Computed values

[HSE06@PBE] ordered Hf0.25Zr0.75O2 in #25, (001) in-plane biaxial strain of -3%: calculated energy band gap = 6.31 eV
[HSE06@PBE] BiAlO3 in #160: calculated energy band gap = 4.02 eV
[rev-vdW-DF2] ScHfMn4 in #216: calculated energy band gap = 0.00 eV
[HSE06@PBE] BiSbSeTe2 in #8, (001) plane strained biaxially by +4.5%, remaining dimensions unchanged: calculated energy band gap = 0.74 eV
[hybrid DFT (HSE06)] SiO2 in P6322: calculated energy band gap = 7.16 eV [experimental value: SiO2 (quartz, P3121): band gap 9.0 eV (approximate)]
[DFT (PBE)] BaAlSiH in #156: calculated energy band gap = 0.70 eV
[HSE06@PBE] LaAlTa2S8 in C2: calculated energy band gap = 1.61 eV
[DFT (PBEsol)] SrNb2O6 (strontium metaniobate) in #123, (001) in-plane biaxial strain of +0.75%: calculated energy band gap = 1.47 eV [experimental value: unstrained SrNb2O6 (P21/c): band gap 4.18 eV (powder, UV-vis diffuse reflectance absorption edge)]
[HSEsol] Sc3GaN4 in P4/mmm, on the lattice of Sc3InN4: calculated energy band gap = 1.35 eV
[PBE0] In3PAs2 in P3m1: calculated energy band gap = 1.07 eV [experimental value: In3PAs2 (alloy, F-43m): band gap 0.7 eV (0 K, transmission edge and photoluminescence)]
[GW (G0W0@PBE)] As2STe2 in #160: calculated energy band gap = 0.37 eV
[DFT (PBEsol)] Ag2HOI in #62: calculated energy band gap = 1.15 eV
[DFT (PBEsol)] LaPd3N2I2 in #9: calculated energy band gap = 0.00 eV
[GW (G0W0@PBE)] rock-salt rubidium chloride: calculated energy band gap = 7.86 eV [experimental value: band gap 8.5 eV (rock salt, mostly low-temperature values)]
[PBEsol0] HgCd2S2Se in P3m1, +4.5% shear strain between [0001] and [11-20]: calculated energy band gap = 1.50 eV
[revTPSS] ordered Ga0.75In0.25N in #38: calculated energy band gap = 0.67 eV [experimental value: Ga0.75In0.25N (alloy, wurtzite, P63mc): band gap 2.71 eV (film, spectroscopic ellipsometry)]
[HSEsol] Al2TeSe in R3m, on the lattice of Ga2TeSe: calculated energy band gap = 1.29 eV
[DFT (PBEsol)] GeO2 (germanium(IV) oxide) in #62: calculated energy band gap = 2.69 eV [experimental value: GeO2 (rutile, P42/mnm): band gap 4.68 eV]
[HSE06@PBE] 3C-carborundum in #216: calculated energy band gap = 2.26 eV [experimental value: band gap 2.4 eV (3C, 300 K)]
[HSE06@PBE] ordered Sn0.25Ge0.25Si0.5O2 in #143, under 6 GPa: calculated energy band gap = 4.93 eV
[PBE0] MgScS2I in #119, (001) plane strained biaxially by +1.5%, remaining dimensions unchanged: calculated energy band gap = 3.80 eV
[HSE06@PBE] ordered CdS0.5Te0.5 in #115: calculated energy band gap = 1.16 eV
[DFT (r2SCAN)] MnNi3Al2 in P4/mmm, -2.25% uniaxial strain along [100], other dimensions held: calculated energy band gap = 0.00 eV
[HSE06@PBE] Mg4TeO7 in F-43m, -3.6% biaxial strain in the (001) plane: calculated energy band gap = 2.52 eV
[DFT (r2SCAN)] ZrFe6Ge6 in #191, (11-20) plane strained biaxially by +2.4%, remaining dimensions unchanged: calculated energy band gap = 0.00 eV
[DFT (PBE)] Ba2LaIrO6 in #148, (0001) in-plane biaxial strain of -2.4%: calculated energy band gap = 0.00 eV
[DFT-LDA] berlinite (aluminium orthophosphate) in #152: calculated energy band gap = 5.73 eV [experimental value: AlPO4 (phase not stated): optical gap 8.1 eV]
[GLLB-SC] PbTi2SnO6 in #99, (110) in-plane biaxial strain of +1.5%: calculated energy band gap = 2.00 eV
[GW (G0W0@PBE)] BaSrOTe in #123: calculated energy band gap = 2.05 eV
[DFT (PBEsol)] InAlPAs in Pm, -1.5% uniaxial strain along [010]: calculated energy band gap = 0.88 eV
[revPBE] ordered Ge0.5Si0.5O2 in #9, (001) in-plane biaxial strain of +0.8%: calculated energy band gap = 4.04 eV
[HSE06@PBE] ordered Mg0.75Cd0.25O in #221, (001) in-plane biaxial strain of -2%: calculated energy band gap = 2.57 eV